Computed values

Q: What does DFT-r2SCAN give for alpha-La2S3?
A: The volume is 25.2 Å³/atom.
When it is measured, the volume is 25.78 Å³/atom (diffraction).

Task: estimate the DFT-r2SCAN result for Zr6F (space group P-31m) (NM calculation).
Answer: volume 20.9 Å³/atom

Q: What does DFT-HSE06 give for NaAlTe2 (space group I-42d)?
A: The volume is 34.0 Å³/atom.

Task: estimate the r2SCANh result for La3BiSe6 (space group Pnnm).
Answer: volume 28.4 Å³/atom

Task: estimate the DFT-r2SCAN result for Pr3ScCo8Sb8 (space group P4/mmm).
Answer: volume 19.8 Å³/atom

Q: What does r2SCANh give for Zn7BeIn8Al8O32 (space group Fmm2)?
A: The volume is 11.3 Å³/atom.

Task: estimate the r2SCAN+rVV10 result for Sc3Bi2Se (space group Fddd).
Answer: volume 24.5 Å³/atom

Q: What does DFT-r2SCAN give for Sc3Ru4Al (space group Pmmm)?
A: The volume is 15.5 Å³/atom.

Q: What does DFT-r2SCAN give for Ca2PtO4 (space group Pbam)?
A: The volume is 12.5 Å³/atom.

Task: estimate the DFT-r2SCAN result for stibiopalladinite (Pd5Sb2) (NM calculation).
Answer: volume 17.9 Å³/atom
In experiments on Pd5Sb2 (P63cm), the volume is 16.54 Å³/atom (diffraction).

Task: estimate the r2SCAN+rVV10 result for double perovskite LiLa2ReO6.
Answer: volume 12.3 Å³/atom

Task: estimate the DFT-r2SCAN result for BiCuPtS2 (space group Cmc21).
Answer: volume 20.0 Å³/atom

Task: estimate the DFT-r2SCAN result for La3Zn2 (space group I4/mmm).
Answer: volume 28.7 Å³/atom

Q: What does DFT-r2SCAN give for NaH (space group Fm-3m)?
A: The volume is 13.8 Å³/atom.
When it is measured, the volume is 14.53 Å³/atom (diffraction).

Task: estimate the DFT-r2SCAN result for Ni5Rh6 (space group P-1).
Answer: volume 12.5 Å³/atom

Task: estimate the r2SCANh result for MgBe8Cd7Ge16P32 (space group I-4).
Answer: volume 19.8 Å³/atom